* hexagonal Mo3InTe3(0001) surface (P63/m), 9.2 Å film: PET-OMAD-S (machine-learned potential) surface energy 0.87 J/m2
* marcasite-type OsP2(010) surface (Pnnm), 17.7 Å film: DFT (PBEsol) surface energy 2.15 J/m2
* hexagonal WTiC2(11-20) surface (P-6m2), 5.4 Å film: DFT (PBE) (remark: doubtful: the k-mesh, or the interpolation on it, may be too coarse) density of states within about 0.2 eV of the Fermi level 0.462 states/eV per atom
* rock-salt AlN: CHGNet 0.3.0+D3(BJ) (machine-learned potential) volume 8.1 Å³/atom [observed: AlN (P63mc): volume 10.43 Å³/atom (diffraction)]
* CsCl-type ScCd(110) surface, 7.4 Å film: DFT (PBEsol) mean distance to the nearest neighbour 3.003 Å, distance between the film's outermost nuclei 4.919 Å, shortest distance between two atoms 2.992 Å
* HfZrNbN3 (P21/m): DFT (PBE) computed band gap 0.00 eV
* tetragonal ScBSe3 (I-4m2), under -1.5% of biaxial strain in the (001) plane (on the ordered crystal's own axes): DFT (PBE) lattice constant a 3.570 Å, lattice constant c 15.88 Å
* MgGeBr6, 2D form: HSE06@PBE ionization potential 8.01 eV
* trigonal ordered LiCl0.5Br0.5(11-20) surface (P3m1), 16.0 Å film: MS2 ionization potential 7.46 eV
* orthorhombic TiNbMo2(010) surface (Imm2), 4.5 Å film: DFT (r2SCAN) work function 4.37 eV
* monoclinic ordered BeCd0.5Zn0.5Te1.5Se0.5(010) surface (Cm), 10.3 Å film: DFT (PBEsol) mean distance to the nearest neighbour 2.379 Å, distance between the film's outermost nuclei 8.762 Å, shortest distance between two atoms 2.140 Å
* trigonal ordered Si0.5Ge0.25Sn0.25 (P3m1): DFT (PBEsol) density of states within about 0.4 eV of the Fermi level 0.137 states/eV per atom
* cubic NiSi2(111) surface (Fm-3m), 12.4 Å film: DFT (LDA) density of states within about 0.2 eV of the Fermi level 0.320 states/eV per atom
* rhombohedral Li4MgHg2Ge (R3m): DFT (PBEsol) elastic constant C33 97.13 GPa, elastic constant C44 20.17 GPa
* AlTaCSi (R3m): DFT (PBEsol) formation energy -0.24 eV/atom
* tetragonal PrCoMnSi2 (I-4m2): DFT (PBEsol) volume 14.8 Å³/atom
* tetragonal ScBiAl2O6 (P42/mcm): DFT (LDA) hole mass (harmonic mean over directions) 0.874 m_e
* SnSiO4 (Cmmm), (010) surface, 9.8 Å film: DFT (PBE) electron affinity 5.73 eV
* w-BN(11-20) surface, 5.1 Å film: HSE06@PBE ionization potential 7.48 eV
* orthorhombic ordered Zr0.25Ti0.75Si2 (Amm2), neutral missing silicon atom (VSi) (next to 2 Si, 4 Ti and 2 Zr), 36-atom cell, from the pure elements: DFT (PBEsol) formation energy 1.30 eV
* monoclinic Ga2AlAs3 (Pm): PET-OMat-S (machine-learned potential) shear modulus (Hill average) 39.25 GPa, Young's modulus (Hill average) 97.20 GPa, highest zone-centre vibration of the computed cell 353.4 cm⁻¹, Poisson's ratio (Hill average) 0.238, Vickers hardness (empirical estimate) 5.927 GPa, longitudinal speed of sound in a polycrystal 5.002 km/s
* MgZn2O3 (C2), (100) surface, 9.7 Å film: DFT (PBEsol) computed smallest direct gap 1.687 eV [observed: MgZn2O3 (alloy, P63mc): band gap 3.99 eV (film, optical transmission)]
* pyrochlore In2Ge2O7, neutral missing oxygen atom (VO) (4-fold site), 44-atom cell: DFT (LDA) mean outward shift of the defect site's first shell of neighbours -0.078 Å, largest shift of a host atom 0.079 Å
* monoclinic Co2PtNi4 (C2/m): DFT (r2SCAN) density of states within about 0.4 eV of the Fermi level 1.119 states/eV per atom, spin polarisation near the Fermi level -73.08 %, largest spin moment on one atom 1.987 μB